First-principles data

## CdHgZn2S4 (P1)
LDA results
theoretical band-gap energy: 0.88 eV

## Ga2STe2 (R-3m, rhombohedral)
HSE12s results
theoretical band-gap energy: 0.00 eV

## CuTeBiSe (R3m, rhombohedral)
r2SCAN+D3(BJ) results
theoretical band-gap energy: 0.64 eV

## Y3Pd2Mg (P4/mmm)
HSE06 results
theoretical band-gap energy: 0.00 eV

## intermetallic CdNi4Ga3 (R-3m, rhombohedral)
vdW-DF-cx results
theoretical band-gap energy: 0.00 eV

## RaAs2O6 (P-31m, trigonal), +0.8% uniaxial deformation along [1-100]
HSE06 results
theoretical band-gap energy: 5.12 eV

## intermetallic Ni2Ag6In (Immm, orthorhombic)
r2SCAN+rVV10 results
theoretical band-gap energy: 0.00 eV

## intermetallic V2Pt3 (Immm, orthorhombic), (100) plane strained biaxially by -1.5%
r2SCAN results
theoretical band-gap energy: 0.00 eV

## C4H6I2N2Zn (Cmcm, orthorhombic), under an applied pressure of 4 GPa
r2SCAN+D3(BJ) results
theoretical band-gap energy: 3.71 eV

## palladium germanide Pd4Ge (P4/nbm, tetragonal)
optB88-vdW results
theoretical band-gap energy: 0.00 eV

## intermetallic LiGa6Al (P4/mmm, tetragonal), under an applied pressure of 10 GPa
HSE06 results
theoretical band-gap energy: 0.00 eV

## chromium bismuth oxide CrBiO3 (Pm-3m, cubic)
WC results
remark: not the ground state
theoretical band-gap energy: 0.00 eV
expt.: CrBiO3 (monoclinic distorted perovskite, C2/c): band gap 1.4 eV (powder, soft X-ray emission and absorption)

## Al5GaN5As (P1), +2.4% biaxial strain in the (001) plane, other dimensions held
DD-PBE0 results
theoretical band-gap energy: 1.86 eV

## copper chromium telluride CuCrTe2 (Cm, monoclinic)
PBEsol results
remark: not the ground state
theoretical band-gap energy: 0.00 eV

## COS (R3m)
DD-r2SCANH results
theoretical band-gap energy: 8.58 eV

## cesium potassium chloride CsK2Cl3 (P-3m1, trigonal)
SCAN results
theoretical band-gap energy: 5.48 eV

## niobium gallium sulfide Nb4GaS8 (F-43m, cubic)
HSE06 results
theoretical band-gap energy: 0.00 eV
expt.: band gap 0.13 eV (cubic lacunar spinel, single crystal, 300 K, infrared reflectivity)

## C6FI2N3O6 (C2, monoclinic), -1% uniaxial deformation along [001]
rVV10 results
theoretical band-gap energy: 1.61 eV

## Rb2K2Pb2SnSi (Amm2)
HSE06 results
theoretical band-gap energy: 0.00 eV

## potassium indium oxide KInO2 (R-3m, rhombohedral), lattice fixed to that of KPrO2
HSE06 results
theoretical band-gap energy: 2.56 eV

## Cd2Pb3S3Se2 (Imm2, orthorhombic), lattice fixed to that of Cd2Hg3S3Se2
GW (G0W0 from r2SCAN) results
theoretical band-gap energy: 0.89 eV

## C7H10O5 (P21, monoclinic), under an applied pressure of 0.5 GPa
HSE06+D3(BJ) results
theoretical band-gap energy: 6.25 eV

## Cu2HgSiO4 (Pmn21, orthorhombic), ε = -2.25% along [010], all other strain components zero
BEEF-vdW results
theoretical band-gap energy: 0.00 eV

## ZnPb4S2Se3 (I-4m2, tetragonal), lattice fixed to that of ZnHg4S2Se3
r2SCAN results
theoretical band-gap energy: 0.00 eV

## Sn4H8N2S2 (C2/c, monoclinic), (001) plane strained biaxially by +2%
DSH results
theoretical band-gap energy: 3.60 eV

## Pb2HgS2Br2 (C2/m)
HSE06 results
theoretical band-gap energy: 2.85 eV

## strontium lanthanum vanadium oxide SrLaVO4 (Cmmm, orthorhombic)
HSE06 results
remark: doubtful: the cells may be in different spin or electronic states, so their differences needn't come from the stated change
theoretical band-gap energy: 1.94 eV

## Zr3TiAs4 (P3m1), at 2.5 GPa
HSE12 results
theoretical band-gap energy: 0.00 eV

## intermetallic Li3Au8 (C2/m, monoclinic), lattice fixed to that of Pd3Au8
r2SCAN results
theoretical band-gap energy: 0.00 eV

## Ge3AsO4F3 (R3, rhombohedral), under an applied pressure of 8 GPa
mBEEF results
theoretical band-gap energy: 3.80 eV

## GeZnSi2O6 (P3m1, trigonal)
HSE06 results
theoretical band-gap energy: 0.86 eV

## C36H32O4 (P-1, triclinic), under an applied pressure of 2 GPa
HSE06+D3(BJ) results
theoretical band-gap energy: 4.15 eV